{"formula": "nickel hexathiohypodiphosphate", "sg": "C2/m, monoclinic", "measured": "ordered moment = 1.05 μB (monoclinic layered honeycomb, for Ni, quoted from earlier experiment)", "xc": "LDA", "spin moment of Ni [μB]": 0.78}
{"formula": "rhenium tetraboride", "sg": "P6_3/mmc, hexagonal", "xc": "PBE+D3", "volume [Å³/atom]": 8}
{"formula": "zinc-blende aluminum monophosphide", "case": "structure from r2SCAN relaxation", "measured": "band gap = 2.45 eV (zincblende, 298 K, indirect)", "xc": "evGW0", "calculated band gap [eV]": 2.8}
{"formula": "Mn3Ta2O8", "sg": "I4_1/a, tetragonal", "xc": "LDA", "remark": "in its own antiferromagnetic order", "net magnetic moment [μB/atom]": 0.0}
{"formula": "orthorhombic germanium(II) sulfide", "sg": "Pnma, orthorhombic", "measured": "refractive index = 3.5 (single crystal, 298 K, zero-frequency limit, electronic part only)", "xc": "r2SCAN0", "remark": "of the electrons alone, at long wavelengths", "refractive index": 2.83, "birefringence": 0.214}
{"formula": "orthorhombic zinc silicon nitride", "sg": "Pna2_1, orthorhombic", "case": "structure from r2SCAN relaxation", "xc": "G0W0 from r2SCAN, plus r2SCAN's shift by spin-orbit coupling", "calculated least direct gap [eV]": 5.55}
{"formula": "lanthanum zirconium oxide", "sg": "Fd-3m, cubic", "measured": "bulk modulus = 171 GPa (pyrochlore, 298 K, value for fully dense material, ultrasonic pulse-echo)", "xc": "BEEF-vdW", "bulk modulus [GPa]": 153}
{"formula": "aluminum trihydride", "sg": "R-3c, rhombohedral", "measured": "a = 4.449, c = 11.804 Å (α)", "xc": "MS2", "lattice constant a [Å]": 4.393, "lattice constant c [Å]": 11.723}
{"formula": "beta-lithium metagallate", "xc": "revPBE", "isotropic shear modulus [GPa]": 46.4, "isotropic Young's modulus [GPa]": 116, "isotropic Poisson's ratio": 0.254, "elastic constant C11 [GPa]": 156, "elastic constant C12 [GPa]": 57.9, "elastic constant C13 [GPa]": 41.7}
{"formula": "Tl4CdI6", "sg": "P4/mnc, tetragonal", "xc": "r2SCAN, corrected for spin-orbit coupling", "formation energy [eV/atom]": -0.7}
{"formula": "calcium aluminum silicon nitride", "sg": "Cc, monoclinic", "case": "structure from r2SCAN relaxation", "measured": "CaAlSiN3 (orthorhombic, Cmc21): band gap = 4.91 eV", "xc": "evGW0", "calculated band gap [eV]": 5.9}
{"formula": "h-lutetium manganite", "sg": "P6_3cm, hexagonal", "measured": "ordered moment = 3.7 μB (hexagonal, for Mn, 4.2 K)", "xc": "LDA", "spin moment of Mn [μB]": 2.90}
{"formula": "tetragonal CsPb2Br5", "sg": "I4/mcm", "xc": "r2SCANh", "volume [Å³/atom]": 35}
{"formula": "A15 Mo3Al", "sg": "Pm-3n, cubic", "xc": "r2SCAN-L", "volume [Å³/atom]": 15}
{"formula": "K2PdSe10", "sg": "Pbam", "xc": "r2SCAN-L", "formation energy [eV/atom]": -0.4}
{"formula": "Ba2CoWO6", "sg": "Fm-3m", "xc": "PBEsol+U", "remark": "of the electrons alone, at long wavelengths, on the crystal relaxed again in that", "refractive index": 2.28}
{"formula": "Ti2CS", "sg": "P63/mmc", "measured": "volume = 12.49 Å³/atom (diffraction)", "xc": "PBEsol", "volume [Å³/atom]": 12}
{"formula": "spherocobaltite (cobaltous carbonate)", "xc": "BEEF-vdW", "spin moment of Co [μB]": 2.54}
{"formula": "orthorhombic BeSiN2", "sg": "Pna21", "xc": "RPBE", "isotropic shear modulus [GPa]": 169, "isotropic Young's modulus [GPa]": 400, "isotropic Poisson's ratio": 0.185, "elastic constant C11 [GPa]": 472, "elastic constant C12 [GPa]": 111, "elastic constant C13 [GPa]": 72.1}
{"formula": "V2GeC MAX phase", "measured": "a = 3.003 Å (powder, X-ray diffraction)", "xc": "LDA", "lattice constant a [Å]": 2.949, "lattice constant c [Å]": 11.950}
{"formula": "EuGa2Se4", "sg": "Fddd, orthorhombic", "case": "using the r2SCAN-rVV10 relaxed structure", "xc": "r2SCAN0", "calculated band gap [eV]": 3.1}
{"formula": "SrGa2O4", "sg": "P21/c", "measured": "static permittivity = 9.2 (ceramic, microwave frequency, sintered at 1275 C)", "xc": "LDA", "static dielectric constant": 10}
{"formula": "lithium triniobate", "sg": "P2_1/c, monoclinic", "measured": "static permittivity = 34 (ceramic, at microwave frequency)", "xc": "HSE06", "static dielectric constant": 35}
{"formula": "GdPdBi", "sg": "F-43m, cubic", "measured": "band gap = 0.07 eV (polycrystal, thermal activation of resistivity above room temperature)", "xc": "r2SCAN+rVV10", "calculated least direct gap [eV]": 0.32}
{"formula": "tritantalum pentanitride", "sg": "Cmcm, orthorhombic", "xc": "HSEsol", "calculated band gap [eV]": 2.2}
{"formula": "Cs2AgF4", "sg": "Cmce, orthorhombic", "measured": "Cs2AgF4 (I4/mmm): volume = 21.27 Å³/atom (diffraction)", "xc": "LDA", "volume [Å³/atom]": 19}
{"formula": "δ-molybdenum mononitride", "sg": "P6_3mc, hexagonal", "measured": "MoN (phase not stated): formation enthalpy = -17 kcal/mol, or -0.369 eV/atom", "xc": "MS2", "formation energy [eV/atom]": -0.5}
{"formula": "Cs2HgSn3Se8", "sg": "P212121", "measured": "a = 7.92, b = 12.666, c = 18.538 Å (293 K, diffraction, on the paper's own axes)", "xc": "rVV10", "lattice constant a [Å]": 8.051, "lattice constant b [Å]": 12.648, "lattice constant c [Å]": 18.785}
{"formula": "perovskite potassium zinc trifluoride", "measured": "static permittivity = 8.6 (single crystal, infrared reflectivity at room temperature)", "xc": "B3LYP", "static dielectric constant": 10}
{"formula": "forsterite (dimagnesium silicate)", "measured": "bulk modulus = 128.8 GPa (ultrasonic)", "xc": "r2SCAN", "bulk modulus [GPa]": 132}
{"formula": "HgF2", "sg": "Fm-3m", "measured": "formation enthalpy = -1.4599 eV/atom (298 K)", "xc": "BEEF-vdW", "formation energy [eV/atom]": -1.4}
{"formula": "BiMg2VO6", "sg": "Pnma", "xc": "r2SCANh", "volume [Å³/atom]": 13}